First-principles data

compound  space group  case  experiment  functional  remark  result
Sc2MgO4  R3m  at 10 GPa  -  GGA-PBE  -  calculated band gap E$_g$ 2.9 eV
CuIn$_2$Al$_3$O$_8$  Cm, No. 8  +1.6% biaxial strain in the (001) plane  -  r²SCAN  -  largest on-site spin moment 0.085 μB
Ta$_3$CN$_2$  C2/m, No. 12  -1% uniaxial strain along [100]  -  GGA-PBEsol  -  electronic density of states near the Fermi level (within about 0.4 eV) 0.373 states/eV per atom; E$_{strain}$ 1.337 meV/atom; σ$_{uniaxial}$ (tensile > 0) -3.812 GPa
TaMoS2Se2  P3m1  +3% biaxial strain in the (0001) plane, other dimensions held  -  PBE+D3(BJ)  -  E$_{strain}$ 23.95 meV/atom; mean in-plane normal stress in the tension-positive convention 6.485 GPa
Ce$_2$RuAlO$_6$  P4/mmm, No. 123  at 10 GPa  -  GGA-PBEsol  -  (V − V$_0$)/V$_0$ -4.142 %
cubic lead scandium tantalum oxide  Fm-3m, No. 225  -  -  r²SCAN  doubtful  hole effective mass (harmonic mean over directions) 0.782 mₑ
GeNi$_2$O$_4$  I-42m, No. 121  -  -  r²SCAN  -  net magnetic moment μ 0.6 μB per atom
Mg$_3$Cu$_5$O$_8$  Pm, No. 6  -  -  DFT-LDA  -  electronic density of states near the Fermi level (within about 0.4 eV) 0.768 states/eV per atom
SrFe$_2$HfO$_6$  P4/mmm, No. 123  -  -  GGA-PBE  -  lattice constant a 3.743 Å; c-axis length 7.571 Å; crystallographic density D$_x$ 7.419 g/cm^3; avg. NN distance r$_{NN}$ 2.023 Å
MgCdZn2Te4  Pm  -  -  GGA-PBE  -  hole effective mass (harmonic mean over directions) 0.222 mₑ
TiTaSi4  P21/m  -1% biaxial strain in the (001) plane  -  DFT-LDA  -  electronic density of states near the Fermi level (within about 0.4 eV) 0.399 states/eV per atom; E$_{strain}$ 2.720 meV/atom; mean in-plane normal stress in the tension-positive convention -2.955 GPa
Pb6SeTe5  P2/m  +1.5% shear strain between [100] and [001]  -  GGA-PBE  doubtful  electron effective mass m* 0.13 mₑ
WSSe  -  sheet, -2% biaxial strain in its plane  -  GGA-PBEsol  doubtful  CBM depth below vacuum 4.0 eV
As$_2$O$_2$BrI  P4mm, No. 99  -  -  PBE+D3(BJ)  -  lowest ω$_{opt}$(Γ) (< 0 if imaginary) -149.4 cm⁻¹
HfSnO4  Cmmm  +1% uniaxial strain along [001]  -  GGA-PBE  -  V/N 13 Å³/atom
HfMnGa$_2$  Cmmm, No. 65  -  -  AM05  -  electronic density of states near the Fermi level (within about 0.2 eV) 0.620 states/eV per atom; near-E$_F$ spin polarization 3.07 %; largest on-site spin moment 2.544 μB
zinc blende ZnS  F-43m, No. 216  at 6 GPa  ZnS (F-43m) at ambient pressure: static permittivity 8.32 (experimental value quoted from earlier work)  GGA-PBE  -  ε$_s$ 9
InGaSeTe  Fmmm, No. 69  -  -  GGA-PBEsol  -  crystallographic density D$_x$ 6.130 g/cm^3; avg. NN distance r$_{NN}$ 2.707 Å
ScSi$_2$TaO$_8$  I-4m2, No. 119  -  -  MACE-MPA-0 (machine-learned potential)  -  lowest ω$_{opt}$(Γ) (< 0 if imaginary) 151.7 cm⁻¹
ScGaSb$_2$  P3m1, No. 156  -  -  DFT-LDA  doubtful  hole effective mass (harmonic mean over directions) 0.235 mₑ
Co$_5$NiSi$_3$  Amm2, No. 38  -  -  GGA-PBEsol  -  formation enthalpy -0.4 eV per atom
MoP  P-6m2  -  highest zone-centre phonon 409 cm⁻¹ (single crystal, Raman at room temperature)  GGA-PBE  without LO-TO splitting  highest Γ-point phonon frequency 398 cm⁻¹
Lu4In4AlGaN10  Pm  -  -  GGA-PBEsol  -  V/N 12 Å³/atom
cattierite (cobalt disulphide)  -  -  ordered moment 0.85 μB (for Co, neutron diffraction)  GGA-PBEsol  -  electronic density of states near the Fermi level (within about 0.4 eV) 0.576 states/eV per atom; near-E$_F$ spin polarization 24.89 %; largest on-site spin moment 0.730 μB
1T-VSe2  P-3m1  on the lattice of PtSe2  -  DFT-LDA  -  calculated band gap E$_g$ 0.0 eV
PbGeCS  P3m1, No. 156  -  -  PBE+D3  -  lowest ω$_{opt}$(Γ) (< 0 if imaginary) 31.08 cm⁻¹
HfZrTi$_2$N$_4$  Pmmm, No. 47  +1.6% biaxial strain in the (010) plane, other dimensions held  -  GGA-PBEsol  without LO-TO splitting  highest Γ-point phonon frequency 580 cm⁻¹
TaNb$_4$N$_5$  C2/m, No. 12  -  -  MACE-MPA-0 (machine-learned potential)  -  formation enthalpy -1.0 eV per atom
Pb$_2$SeTe  P4mm, No. 99  +1% uniaxial strain along [001], other dimensions held  -  GFN1-xTB (tight binding)  without LO-TO splitting  highest Γ-point phonon frequency 154 cm⁻¹
B3P2Sb  Imm2  -  -  r2SCAN0  -  calculated minimum direct energy gap 2.276 eV
MgZnSiO4  Imma  +0.8% biaxial strain in the (001) plane  -  GGA-PBEsol  -  lattice constant a 5.674 Å; b-axis lattice constant 5.805 Å; c-axis length 8.443 Å; crystallographic density D$_x$ 4.341 g/cm^3; avg. NN distance r$_{NN}$ 1.856 Å; minimum distance from Zn to its nearest neighbors 2.038 Å
NbNi$_2$Zn  P4/mmm, No. 123  -  -  GGA-PBE  -  electronic density of states near the Fermi level (within about 0.2 eV) 0.598 states/eV per atom; mean Fermi speed 4.056 10⁵ m/s